Simulation summary

alpha-quartz SiO2 (P3221), +3% uniaxial strain along [1-100]
functional: WC
lowest Γ-point phonon frequency excluding acoustic modes (imaginary reported as negative): 117.2 cm-1

KNaHI (P4mm, #99)
functional: WC
lowest Γ-point phonon frequency excluding acoustic modes (imaginary reported as negative): 41.46 cm-1

WS2, sheet, +1.5% biaxial strain in its plane
functional: PET-OMAD-S (machine-learned potential)
lowest Γ-point phonon frequency excluding acoustic modes (imaginary reported as negative): 270.0 cm-1

Y3Sc3AlN7 (R3m, #160)
functional: PET-OMat-S (machine-learned potential)
lowest Γ-point phonon frequency excluding acoustic modes (imaginary reported as negative): 71.71 cm-1

CoAgRu2 (P6/mmm, #191)
functional: MACE-MPA-0 (machine-learned potential)
lowest Γ-point phonon frequency excluding acoustic modes (imaginary reported as negative): -150.8 cm-1

MgCu2-type ThRu2, (001) biaxial strain, ε∥ = +2%, ε⊥ = 0
functional: DFT-PBEsol
lowest Γ-point phonon frequency excluding acoustic modes (imaginary reported as negative): 26.08 cm-1

HfPdAl (F-43m, #216), lattice fixed to that of HfAuAl
functional: PET-OMat-S (machine-learned potential)
lowest Γ-point phonon frequency excluding acoustic modes (imaginary reported as negative): 141.9 cm-1

hcp Cu (P6_3/mmc, #194), external pressure of 3 GPa
functional: EAM (force field)
lowest Γ-point phonon frequency excluding acoustic modes (imaginary reported as negative): 107.2 cm-1

Al3SbAs2 (P3m1, #156), [11-20], [1-100] shear strain component = +4.5%
functional: DFT-PBE
lowest Γ-point phonon frequency excluding acoustic modes (imaginary reported as negative): 51.73 cm-1

CsCl-type MgLa, (001)-plane biaxial strain: -1%
functional: PET-OMAD-S (machine-learned potential)
lowest Γ-point phonon frequency excluding acoustic modes (imaginary reported as negative): 191.1 cm-1

NbAs (I4_1md, #109)
functional: PET-OMat-S (machine-learned potential)
lowest Γ-point phonon frequency excluding acoustic modes (imaginary reported as negative): 144.4 cm-1

AgInSn (F-43m)
functional: PET-MAD-S 1.6 (machine-learned potential)
lowest Γ-point phonon frequency excluding acoustic modes (imaginary reported as negative): 60.43 cm-1

HgZnSSe (R3m)
functional: PET-MAD-S 1.6 (machine-learned potential)
lowest Γ-point phonon frequency excluding acoustic modes (imaginary reported as negative): 34.20 cm-1

cubic PbTiO3 (Pm-3m), started as Pm-3m
functional: DFT-PBEsol
lowest Γ-point phonon frequency excluding acoustic modes (imaginary reported as negative): -149.4 cm-1
orientationally averaged electronic relative permittivity εr,∞: 8.640
polarization-averaged long-wavelength refractive index: 2.939
linear birefringence (e-ray index minus o-ray index): 0.000
experiment: PbTiO3 (P4mm): electronic permittivity 6.25, refractive index 2.668 (ceramic, at 633 nm, 300 K, ellipsometry)

BiSbTe3, sheet, biaxial strain ε∥ = +1%
functional: DFT-PBEsol
lowest Γ-point phonon frequency excluding acoustic modes (imaginary reported as negative): 41.71 cm-1

ScPb2SbO6 (P4/mmm)
functional: r²SCAN+rVV10
lowest Γ-point phonon frequency excluding acoustic modes (imaginary reported as negative): -131.4 cm-1

Cu2NbN2Br (P-6m2)
functional: SevenNet-l3i5 (machine-learned potential)
lowest Γ-point phonon frequency excluding acoustic modes (imaginary reported as negative): -74.77 cm-1

VIrSi (F-43m, #216)
functional: DFT-PBEsol
lowest Γ-point phonon frequency excluding acoustic modes (imaginary reported as negative): 255.4 cm-1

KCaCO3F (P-6m2, #187)
functional: DFT-r2SCAN
lowest Γ-point phonon frequency excluding acoustic modes (imaginary reported as negative): 122.0 cm-1
orientationally averaged electronic relative permittivity εr,∞: 2.331
polarization-averaged long-wavelength refractive index: 1.527
linear birefringence (e-ray index minus o-ray index): -0.116

BaPbSn2O6 (Amm2, #38)
functional: MACE-MPA-0+D3(BJ) (machine-learned potential)
lowest Γ-point phonon frequency excluding acoustic modes (imaginary reported as negative): -39.69 cm-1

1T-PtSe2 (P-3m1)
functional: DFT (LDA)
lowest Γ-point phonon frequency excluding acoustic modes (imaginary reported as negative): 160.8 cm-1

Mg2TiGeO6 (R3, #146)
functional: DFT-PBEsol
lowest Γ-point phonon frequency excluding acoustic modes (imaginary reported as negative): 197.9 cm-1
orientationally averaged electronic relative permittivity εr,∞: 4.295
polarization-averaged long-wavelength refractive index: 2.072
linear birefringence (e-ray index minus o-ray index): -0.219

CsRbBiTlCl6 (F-43m, #216)
functional: rev-vdW-DF2
lowest Γ-point phonon frequency excluding acoustic modes (imaginary reported as negative): -54.00 cm-1

Cd2Zn2Se3Te (Pmm2, #25), [001], [010] shear strain component = +3.6%
functional: Stillinger-Weber (force field)
lowest Γ-point phonon frequency excluding acoustic modes (imaginary reported as negative): 64.87 cm-1

cubic AgTaO3, (001)-plane biaxial strain: -3%
functional: DFT (LDA)
lowest Γ-point phonon frequency excluding acoustic modes (imaginary reported as negative): -195.5 cm-1

Ba2ZrTiO6 (Fm-3m, #225)
functional: DFT-PBE
lowest Γ-point phonon frequency excluding acoustic modes (imaginary reported as negative): 83.16 cm-1

WSSe, sheet, -2.4% biaxial strain in its plane
functional: Stillinger-Weber (force field)
lowest Γ-point phonon frequency excluding acoustic modes (imaginary reported as negative): 202.3 cm-1

Ti3Co3GeSi2 (P-62m, #189)
functional: DFT-PBEsol
lowest Γ-point phonon frequency excluding acoustic modes (imaginary reported as negative): 83.70 cm-1

LiGaTe2 (R3m, #160), lattice fixed to that of LiInTe2
functional: DFT-r2SCAN
lowest Γ-point phonon frequency excluding acoustic modes (imaginary reported as negative): 41.02 cm-1

Ta2O5 (Cmmm, #65), uniaxial strain ∥ [010]: +2%, transverse dimensions constant
functional: DFT-PBEsol
lowest Γ-point phonon frequency excluding acoustic modes (imaginary reported as negative): 42.33 cm-1

LiInSe2 (P-4m2, #115)
functional: DFT (LDA)
lowest Γ-point phonon frequency excluding acoustic modes (imaginary reported as negative): 56.65 cm-1

ScNbO4 (P-4m2, #115)
functional: AM05
lowest Γ-point phonon frequency excluding acoustic modes (imaginary reported as negative): -145.7 cm-1